DFT results

Calculations on 1T-platinum ditelluride (biaxial ε_∥ = +2%, (0001) plane) with HSE06 hybrid DFT yield a volume of 25.4 Å³ per atom. As measured, unstrained PtTe2 (P-3m1) has a volume of 24.43 Å³/atom (diffraction).

With r²SCAN-L, we obtain for LaN2 (space group Fm-3m, #225) a volume of 16.6 Å³ per atom.

Calculations on NbCs3O4 (space group Imm2, #44) with HSE06 hybrid DFT yield a volume of 26.9 Å³ per atom.

Calculations on ordered AlP0.5Sb0.5 (space group Pmc21, #26) with r2SCAN meta-GGA yield a volume of 24.6 Å³ per atom.

Calculations on CoZr2Si2 (space group C2/m, #12) (uniaxial [001] strain of +1.5%) with SevenNet-0 (machine-learned potential) yield a volume of 16.2 Å³ per atom.

With SCAN, we obtain for FeB-type zirconium monogermanide (at 2 GPa) a volume of 18.4 Å³ per atom.

Calculations on PtW3 (space group Pm-3n, #223) with TPSS yield a volume of 15.5 Å³ per atom.

Calculations on IrFeV4Ta2 (space group Pm, #6) (uniaxial [010] strain of +0.5%) with PET-OMat-S (machine-learned potential) yield a volume of 14.5 Å³ per atom.

Calculations on Co2NbGe2 (space group I4/mmm) with GGA-PBEsol yield a volume of 13.5 Å³ per atom.

Calculations on PbGaIO6 (space group P312, #149) with DFT-LDA yield a volume of 13.7 Å³ per atom.

Calculations on Ta2Cr2C3 (space group C2/m, #12) with r²SCAN+rVV10 yield a volume of 10.7 Å³ per atom.

Calculations on InPd2 (space group C2/m, #12) with r²SCAN+SOC yield a volume of 16.5 Å³ per atom.